Simulation summary

AgRu3Si2 in P6/mmm
functional: SevenNet-l3i5 (machine-learned potential)
remark: without LO-TO splitting
highest zone-center phonon frequency: 432 cm⁻¹

AsIn6P5 in C222
functional: PBEsol
volume: 25.8 Å³ per atom

CoGa2Mn in I4/mmm, -0.75% uniaxial deformation along [001]
functional: PBEsol
net magnetic moment: 0.00 μB per atom
experimental value: unstrained CoGa2Mn (Fm-3m): saturation moment per atom = 0.335 μB (5 K, magnetometry)

P-aurous bromide
functional: optB88-vdW
volume: 28.1 Å³ per atom
experimental value: volume = 28.02 Å³/atom (diffraction)

B3O10SbZn4 in Cm, same cell size and shape as Cd4SbB3O10
functional: PBE+D3
mean electron effective mass: 1.00 electron masses

ordered Hf0.25Zr0.75O2 in Pm, (001) plane strained biaxially by -1.2%
functional: PBEsol
remark: doubtful
mean electron effective mass: 1.91 electron masses

Mn2STe in P3m1
functional: PBEsol
remark: not the ground state
density: 4.463 g/cm³
mean distance to the nearest neighbour: 2.453 Å
lattice constant a: 4.097 Å
lattice constant c: 6.897 Å
mean distance from the Mn site to its 4 nearest neighbours: 2.547 Å

CHf3N2 in P6322, +2.4% (0001) biaxial strain, out-of-plane dimension fixed
functional: PBE
theoretical band gap: 0.00 eV

MoO12Te3 in R-3
functional: PET-OMAD-S (machine-learned potential)
volume: 12.8 Å³ per atom

AlAs6Ga5 in Cm, (001) plane strained biaxially by -1%
functional: GFN1-xTB (tight binding)
energy relative to the unstrained cell: 1.508 meV/atom
mean in-plane stress, positive in tension: -1.045 GPa

CrW4 in R-3m, (11-20) plane strained biaxially by -3%
functional: PBE
strain normal to the (11-20) plane: 2.551 %

wurtzite carborundum, initial structure: wurtzite
functional: Tersoff (force field)
volume: 9.8 Å³ per atom
experimental value: volume = 10.34 Å³/atom (diffraction)